NbRu2Pt (No. 123) by DFT (r2SCAN) → volume 15 Å³/atom
LaAlB2O6 (No. 148) by DFT (LDA) → volume 10 Å³/atom
In3Al3NP5 (P3m1), at 1.5 GPa by DFT (LDA) → volume 20 Å³/atom
AgAuCu2Sn8 (No. 139) by SevenNet-l3i5 (machine-learned potential) → volume 25 Å³/atom
ordered Ga0.5Al0.5BP2 (No. 6) by DFT (PBEsol) → volume 16 Å³/atom
Al2S3 (P3m1) by PET-MAD-S 1.6+D3(BJ) (machine-learned potential) → volume 19 Å³/atom
Hf3V3C5N (No. 123) by r2SCAN+D3(BJ) → volume 11 Å³/atom
TaSi2C3 (No. 156), +1% uniaxial strain along [0001] by DFT (PBEsol) → volume 12 Å³/atom
Cs2BaMnBr6 (No. 164) by DFT (r2SCAN) → volume 42 Å³/atom
NaTlCu2Te2 (No. 164) by PET-OMAD-S (machine-learned potential) → volume 25 Å³/atom
Al2SnSe (No. 122) by DFT (PBEsol) → volume 27 Å³/atom
HfScAu8Zn2 (No. 2) by optPBE-vdW → volume 18 Å³/atom
Hg3SSe2 (No. 156) by DFT (r2SCAN) → volume 28 Å³/atom
In7As2Sb5 (R3m), +0.75% uniaxial strain along [11-20] by revPBE0 → volume 34 Å³/atom
HfTiNbAu (No. 99) by DFT (r2SCAN) → volume 18 Å³/atom
BaPb2F6 (No. 71), at 7.5 GPa by PET-OMat-S (machine-learned potential) → volume 17 Å³/atom
Ca2Br3F (Pn-3m) by DFT (PBEsol) → volume 26 Å³/atom
Cs2NaInH6 (No. 225) by DFT (PBEsol) → volume 17 Å³/atom
Sr5ZnO6 (No. 12) by MACE-MPA-0 (machine-learned potential) → volume 17 Å³/atom
half-Heusler MgPdSb by DFT (PBEsol) → volume 21 Å³/atom
HgSiF6 (mercury(II) hexafluorosilicate) (No. 148) by DFT (r2SCAN) → volume 12 Å³/atom
NbSi5C6 (P3m1) by PET-OMAD-S (machine-learned potential) → volume 11 Å³/atom
Zr4InGeN2 (No. 187) by vdW-DF3-opt2 → volume 17 Å³/atom
Pb7Sn3 (No. 12), -2% biaxial strain in the (001) plane by DFT (PBEsol) → volume 29 Å³/atom
ordered InP0.5Sb0.5 (No. 156) by BEEF-vdW → volume 32 Å³/atom
Ga4BAs5 (No. 160), -1% uniaxial strain along [11-20] by DFT (PBEsol) → volume 21 Å³/atom
ScBiOS2 (No. 46) by BLYP → volume 21 Å³/atom
ordered Ta3ZnGa0.5Al1.5 (No. 5) by DFT (r2SCAN) → volume 16 Å³/atom
BaAu2Sn2 (I4/mmm) by DFT (PBEsol) → volume 26 Å³/atom; vs experimental value: BaAu2Sn2 (P4/nmm): volume = 25.76 Å³/atom (273 K, diffraction)
Cd3PBrI2 (No. 6), -0.75% uniaxial strain along [010] by DFT (r2SCAN) → volume 35 Å³/atom
CsCl-type IrAl by revTPSS → volume 13 Å³/atom
CaMgInZn3 (I4/mmm) by DFT (PBEsol) → volume 20 Å³/atom